Calculated properties

- NaCuO2 in Fd-3m, transition: Curie: HSE06 fit to orders, Monte Carlo TC (HSE06, energy mapping) 316 K
- Gd2Mn2O7 in Imma: HSE06 fit to orders, Monte Carlo TC (HSE06, energy mapping) 51 K
- Ni3Fe5AlCr3O15N in Cm, transition: Curie: HSE06 fit to orders, Monte Carlo TC (HSE06, energy mapping) 499 K
- RbFeO2 (rubidium ferrite) in Cc, transition: Curie: HSE06 fit to orders, Monte Carlo TC (HSE06, energy mapping) 788 K
- PbFe2O4 in P1, transition: Curie: HSE06 fit to orders, Monte Carlo TC (HSE06, energy mapping) 737 K [measured: PbFe2O4 (phase not stated): Curie temperature = 708 K (sample a)]
- Fe2O3 (ferric oxide) in P-1, transition: Curie: HSE06 fit to orders, Monte Carlo TC (HSE06, energy mapping) 799 K [measured: Fe2O3 (maghemite): Curie temperature = 948 K]
- Fe9Ti3O16 in P1, transition: Curie: HSE06 fit to orders, Monte Carlo TC (HSE06, energy mapping) 230 K
- double perovskite Sr2CrOsO6 in R-3, transition: Curie: HSE06 fit to orders, Monte Carlo TC (HSE06, energy mapping) 499 K [measured: Curie temperature = 725 K (roughly, by SQUID magnetometry, on a polycrystal)]